ICl3 (space group P-1) was studied in rev-vdW-DF2, where its formation energy equals -0.35 eV per atom. Experiment gives it a formation enthalpy of -88.5 kJ/mol (298 K). Within r²SCAN, silver gallium ditelluride (space group No. 122) is found to have a cell volume per atom of 30.7 Å3/atom. As measured, it has a volume of 29.51 Å³/atom (diffraction). Al₅NaGe (space group No. 129) was studied in PBEsol, from the Fermi surface, where its average plasma frequency equals 6.40 eV. InZrCu₂ (space group No. 225) was studied in r²SCAN, where its cell volume per atom equals 16.3 Å3/atom. Experiment gives InZrCu2 (Fm-3m) a volume of 16.15 Å³/atom (diffraction). Within HSE06, SbTeCl (space group No. 62) is found to have a calculated smallest direct gap of 1.67 eV. La₂TeI₂ (space group No. 164) was studied in r2SCAN+rVV10, from the Fermi surface, where its average plasma frequency equals 2.67 eV. Be₄ZnS₅ (space group No. 36) was studied in HSE06, where its calculated bandgap equals 4.75 eV. alpha-tellurium(IV) oxide (space group No. 92) was studied in HSE06, where its calculated smallest direct gap equals 4.25 eV and its bandgap calculated with spin–orbit coupling (SOC) equals 4.09 eV. Measurements on TeO2 (P41212) find a smallest direct gap of 3.79 eV (alpha-TeO2 (paratellurite), powder, diffuse reflectance spectroscopy) and an optical gap of 3.75 eV (α). AlPt₂Na (space group No. 139) was studied in r²SCAN, where its net magnetization equals 0.00 μB/atom. IrDySi₂ (space group No. 63) was studied in PBEsol, where its fully quasi-harmonic average linear thermal expansivity at 300 K using the PBEsol functional equals 8.0 ppm/K, its degree of compensation of positive thermal expansion by NTE modes at T = 300 K, calculated with PBEsol equals 1 % and its abs(mean αL) (PBEsol, 300 K) equals 7.7 ppm/K. Os₂YLu₃ (space group No. 123) was studied in r²SCAN (remark: the magnetic order is undecided), where its net magnetization equals 0.03 μB/atom. Within r2SCAN, from the optical spectrum, Y4PdTe4 (space group P-43m) is found to have a Drude plasma frequency of 4.78 eV. sodium bismuth tetrafluoride (space group No. 166) was studied in PBE (remark: without LO-TO splitting), where its top zone-centre optical mode equals 412 cm-1. chalcostibite-type copper antimony diselenide was studied in r2SCAN+D4, where its D_calc equals 6.06 g cm⁻³ and its E_compound − E_competing phases equals 85 meV atom⁻¹. Within r2SCAN+rVV10, ZnCdSi₂As₄ (space group No. 82) is found to have a static dielectric constant ε0 of 13.2. Sc₂BaF₈ (space group No. 38) was studied in r²SCAN, where its D_calc equals 3.09 g cm⁻³, its E_compound − E_competing phases equals 77 meV atom⁻¹ and its cohesive energy per atom equals 5.75 eV per atom. SnNiNb (space group No. 194) was studied in r²SCAN, where its cell volume per atom equals 16.3 Å3/atom. AlCaTeBr₃ (space group No. 156) was studied in r2SCAN+D3, where its calculated bandgap equals 3.13 eV. Within r2SCAN+D4, LaO₄I (space group No. 29) is found to have a calculated bandgap of 3.23 eV. Within r²SCAN, Pd2Sb (space group Fm-3m) is found to have a D_calc of 9.50 g cm⁻³, an E_compound − E_competing phases of 90 meV atom⁻¹, a cohesive energy per atom of 3.94 eV per atom and a total density of states (TDOS) at EF of 0.55 per eV per atom. When Pd2Sb (naldrettite, Cmc21) is measured, the density is 10.694 g/cm³ (calculated from X-ray cell). Ca₃LiF₆ (space group No. 166) was studied in r²SCAN, where its transparency bandwidth above the lowest plasmon energy equals 8.58 eV, its spectral width of the hyperbolic region equals 1.17 eV, its chroma equals 14, its CIE 1976 lightness (L*) equals 24, its redness (a*) equals 2 and its b* equals -14. Within r2SCAN+D4, Mo₂WSe₆ (space group No. 187) is found to have a me* of 0.88 m0. LaAsTe (space group No. 11) was studied in r2SCAN+D4, where its ⁷⁵As NQR frequency equals 127.6 MHz. Within r2SCAN+rVV10, trigonal dilithium hexafluorozirconate is found to have a formation energy of -3.72 eV per atom.